Computed values

Cr2O3 (R-3c), double counting: following, kelvin: 600 by r2SCAN+DMFT at 600 K, paramagnetic => paramagnet's gap by DMFT 2.5 eV, paramagnet's largest lasting local moment along one axis by DMFT 2.89 μB, largest instantaneous local moment along one axis by DMFT 3.03 μB [experiment: Cr2O3 (R-3c): band gap = 3.4 eV]